Calculations on Ga2AlAs3 in P3m1 with GFN1-xTB (tight binding) yield a minimum optical phonon frequency ω_min at the Γ point (imaginary modes negative) of 31.38 cm⁻¹.

Calculations on CuAgCdSnS2Se2 in P1 with HISS yield a calculated bandgap of 1.46 eV.

Calculations on TiSi3C4 in P3m1 with GAM yield an incompressibility of 194 GPa.

With vdW-DF-cx, we obtain for TiMo2Ga in P4/mmm (remark: doubtful: it includes the strain energy of another functional's geometry) a ΔHf of -0.17 eV atom⁻¹.

With rVV10, we obtain for Hf2S3Se in Pm a ΔHf of -1.59 eV atom⁻¹.

With DFT (LDA), we obtain for Cs3KAu4 in Pm-3m a ΔHf of -0.08 eV atom⁻¹.

Calculations on Mo4Ir3Rh in I4/mmm with DFT (PBEsol) yield a calculated bandgap of 0.00 eV.

With optB88-vdW, we obtain for Zr2V2SnGe in Imma (remark: doubtful: it includes the strain energy of another functional's geometry) a ΔHf of -0.44 eV atom⁻¹.

With DFT (r2SCAN), we obtain for Fr2PIBr4 in I4mm a mh* (harmonic average over directions) of 2.614 m_e, a highest phonon frequency at q = 0 for the cell used in the calculation of 328.7 cm⁻¹ and a Fr2PBr5–Fr2PI5 mixing energy (I4mm endmembers as reference) of 6.691 meV atom⁻¹.

Calculations on CdTl4Sb4Te in R3m with vdW-DF2 yield a mean atomic volume of 43.1 Å³/atom.

In experiments on unstrained AlN (P63mc), the volume is 10.43 Å³/atom (diffraction). With DFT (r2SCAN), we obtain for B1 aluminum nitride (+2.4% biaxial strain in the (001) plane) a mean atomic volume of 8.5 Å³/atom.

With DFT (r2SCAN), we obtain for PbGe5 in P6_3mc (remark: without LO-TO splitting) a top zone-centre optical mode of 269 cm⁻¹.

Calculations on LaAgGa2Al in I-4m2 with DFT (PBEsol) (remark: without LO-TO splitting) yield a top zone-centre optical mode of 263 cm⁻¹.

Calculations on KAgF2 in P63/mmc with DFT (PBEsol) yield a mean atomic volume of 16.2 Å³/atom.

Calculations on LiAuH2 in R-3m with SCAN (remark: doubtful: it includes the strain energy of another functional's geometry) yield a ΔHf of -0.30 eV atom⁻¹.

With DFT (LDA), we obtain for BaAu2 in P6/mmm a minimum optical phonon frequency ω_min at the Γ point (imaginary modes negative) of 51.92 cm⁻¹.

With DFT (r2SCAN), we obtain for rock-salt strontium sulfide in Fm-3m a Hill-averaged shear modulus GH of 35.15 GPa, a VRH Young's modulus of 86.20 GPa, a C11 of 119.8 GPa, a C12 of 18.86 GPa, a C44 of 27.50 GPa and a highest phonon frequency at q = 0 for the cell used in the calculation of 221.2 cm⁻¹.

With DFT (r2SCAN), we obtain for TiGaSi in Cmcm (+0.8% uniaxial strain along [010]) a minimum optical phonon frequency ω_min at the Γ point (imaginary modes negative) of 106.1 cm⁻¹.

With DFT (PBEsol), we obtain for Sc4InGaN2 in P-6m2 (remark: doubtful) a phonon resistivity ρph parallel to c at T = 300 K of 566.0 uOhm cm.

Calculations on CaRu2P2 in I4/mmm (on the lattice of CaCo2P2) with hybrid DFT (HSE06) yield a calculated bandgap of 0.00 eV.

With hybrid DFT (HSE06), we obtain for TiVMoRu in F-43m a calculated bandgap of 0.00 eV.

Calculations on Al2Sn2Se3S in Fmm2 (-4.5% uniaxial strain along [010], other dimensions held) with HISS yield a calculated bandgap of 0.00 eV.

Experimentally, NbTe2 (C2/m) has a band gap of 0 eV (a metal, no gap). With SCAN+rVV10, we obtain for monoclinic NbTe2 in C2/m a calculated bandgap of 0.00 eV.

When FePt (P4/mmm) is measured, the net moment is 1.7 μB/atom. Calculations on L10 iron platinum in P4/mmm with HSE12s yield a magnetic moment per atom of 1.89 μB per atom.

With PET-MAD-S 1.6 (machine-learned potential), we obtain for NiAs-type scandium monotelluride (+3% uniaxial strain along [11-20], other dimensions held) (remark: without LO-TO splitting) a top zone-centre optical mode of 207 cm⁻¹.

Calculations on Sr2Ru4Ge2AsP in Amm2 with DFT (r2SCAN) yield a mean atomic volume of 18.9 Å³/atom.

Calculations on CeZn2GaAl in Imm2 with PET-OMat-S (machine-learned potential) (remark: without LO-TO splitting) yield a top zone-centre optical mode of 270 cm⁻¹.

Calculations on YPb2 in Cmcm (+1.5% biaxial strain in the (100) plane, other dimensions held) with DFT (r2SCAN) yield an average nearest-neighbor distance of 3.219 Å, a smallest first-neighbour distance of yttrium of 3.259 Å and a longest Y–neighbour distance in the first coordination sphere of 4.032 Å.

Calculations on CsSnH in Ama2 (+2.25% shear strain between [010] and [100]) with DD-r²SCANH yield a calculated bandgap of 1.43 eV.

With GW (G0W0 from PBEsol), we obtain for Mg2NF in I4_1/amd a calculated bandgap of 4.05 eV.

Calculations on Ba2Zn2PSbF2 in P4mm with vdW-DF-cx yield a mean atomic volume of 21.5 Å³/atom.

Calculations on Mg5Se4Te in R3m with TASK yield an average electron effective mass of 0.26 m_e.